First-principles data

At the DFT-PBE level, CsCl-type CsAu (space group Pm-3m) (-1% uniaxial strain along [110]) shows a volume per atom of 41.6 A^3/atom. When unstrained CsAu (Pm-3m) is measured, the volume is 38.71 Å³/atom (diffraction).
According to DFT (LDA), Al2B2N3As (space group P-6m2, #187) has a directionally averaged hole effective mass (harmonic mean) of 0.137 mₑ.
At the DFT-r2SCAN level, matlockite-type BaFI (space group P4/nmm, #129) (-0.75% axial strain in the [110] direction) shows a strain energy Es of 0.228 meV atom⁻¹ and a uniaxial stress (tension positive) of -0.332 GPa.
At the DFT-PBEsol level, Hg4Sb (space group R-3m, #166) shows a volume per atom of 24.3 A^3/atom.
According to DFT-r2SCAN, barium zinc fluoride (space group Cmc2_1, #36) (+1% axial strain in the [100] direction) has a total (electronic + ionic) dielectric constant of 12.5.
At the DFT-PBEsol level, HfSi5N8 (space group I-4, #82) (remark: doubtful) shows a directionally averaged hole effective mass (harmonic mean) of 1.984 mₑ.
According to DFT-r2SCAN, AlRu2Nb (space group P4/mmm, #123) (remark: without LO-TO splitting) has a highest-frequency Γ mode without LO–TO splitting of 377 cm⁻¹.
According to DFT (LDA), Zn2STe (space group P3m1) has a directionally averaged hole effective mass (harmonic mean) of 0.223 mₑ.
According to EAM (force field), Co8WTaTi2 (space group R3m, #160) (remark: without LO-TO splitting) has a highest-frequency Γ mode without LO–TO splitting of 423 cm⁻¹.
According to MACE-MPA-0 (machine-learned potential), ScPb2SbO6 (space group Fm-3m) has a volume per atom of 13.8 A^3/atom.
According to PET-MAD-S 1.6+D3(BJ) (machine-learned potential), PtHfS4 (space group P2/m, #10) (remark: without LO-TO splitting) has a highest-frequency Γ mode without LO–TO splitting of 340 cm⁻¹.
According to SCAN, CuIn2 (space group Fm-3m, #225) (pressure: 20 GPa, input space group: Fm-3m) has a computed E_gap of 0.00 eV.
According to PBE+D3(BJ), ordered InSe0.5S0.5 (space group P3m1, #156) has a volume per atom of 27.8 A^3/atom.
At the PBE0@PBE level, WZ indium phosphide (+3.6% strain along the [0001] axis, no transverse cell relaxation) shows a computed minimum direct energy gap of 1.645 eV. In the lab, InP (P63mc) shows a band gap of 1.42 eV (nanostructure, 300 K, photoluminescence).
At the DFT (LDA) level, a sheet of Sb2Te3 (-3% biaxial strain in its plane) shows an IP of 4.77 eV.
At the rigid-ion Morse (force field) level, Zr2SrBaO6 (space group P4/mmm, #123) shows a G_Hill of 101.7 GPa, an aggregate Young's modulus Y (VRH) of 257.0 GPa, a stiffness matrix element C11 of 387.0 GPa, a stiffness matrix element C12 of 78.61 GPa, a stiffness matrix element C13 of 77.21 GPa and a stiffness matrix element C33 of 387.8 GPa.